Computed values

wurtzite MgTe (P63mc)
functional: HSE06
calculated band gap: 3.4 eV
observed: band gap 3.49 eV (β, wurtzite, direct)

PrSnH (praseodymium tin hydride) (Cmcm)
functional: r2SCAN
remark: 4f levels left out
calculated band gap: 0.0 eV

CdC2O2N2H6I2 (P-1)
functional: HSE06
calculated band gap: 4.0 eV

LaSbTe (P4/nmm)
functional: r2SCAN
calculated band gap: 0.0 eV

CaZrV2O8 (calcium zirconium vanadium oxide) (I-4)
functional: HSE06
calculated band gap: 3.8 eV

Ag8PtB7C32N32 (P1)
functional: r2SCAN
calculated band gap: 0.0 eV

ScCo3C (scandium cobalt carbide) (Pm-3m)
functional: r2SCAN+rVV10
calculated band gap: 0.0 eV

Fe7Ti3O15 (iron titanium oxide) (Cc)
functional: HSE06
calculated band gap: 1.2 eV

Ga2GeO4(OH)2 (Pna21)
functional: HSE06
calculated band gap: 4.9 eV

Ca4Al6O13 (I-43m), start: r²SCAN
functional: GW (G₀W₀@r2SCAN)
calculated band gap: 6.8 eV

ordered InSe0.5S2.5 (P1)
functional: G0W0 with spin-orbit coupling
calculated band gap: 2.8 eV

Ag3F8 (silver fluoride) (P2_1/c)
functional: HSE06
calculated band gap: 2.5 eV

CuHg2InSe4 (copper mercury indium selenide) (Cm)
functional: HSE06+D3
calculated band gap: 0.3 eV

Cd3Ga2Te6 (cadmium gallium telluride) (C2)
functional: r2SCAN+rVV10
calculated band gap: 1.1 eV

Cu2SiTe2Se (Cmc2_1)
functional: r2SCANh
calculated band gap: 1.1 eV

Ag3InAl2Te6 (I-4)
functional: HSE06+D3
calculated band gap: 1.8 eV

ordered Mg0.5Cd0.5Te (P-4m2)
functional: HSE06
calculated band gap: 2.3 eV

CsAsSe3 (P2_1)
functional: HSE06
calculated band gap: 2.1 eV

Sn2P2S6 (R-3)
functional: HSE06
calculated band gap: 2.1 eV

Sr6Ga3O (strontium gallium oxide) (Cmc2_1)
functional: r2SCAN
calculated band gap: 0.0 eV

Ag2CuTaTe4 (silver copper tantalum telluride) (P-42m)
functional: HSE06
calculated band gap: 1.8 eV

Ba2Ti3Nb4O18 (barium titanium niobium oxide) (P2_1/c)
functional: GW (G₀W₀@r2SCAN)
calculated band gap: 4.6 eV

tetragonal Pb2CsCl5
functional: HSE06
calculated band gap: 4.8 eV
observed: optical gap 4.27 eV (from a direct Tauc plot, at an unstated temperature, by optical absorption, on a thin single-crystal plate)

SnZnCu2Te3Se (P1)
functional: HSE06
calculated band gap: 0.8 eV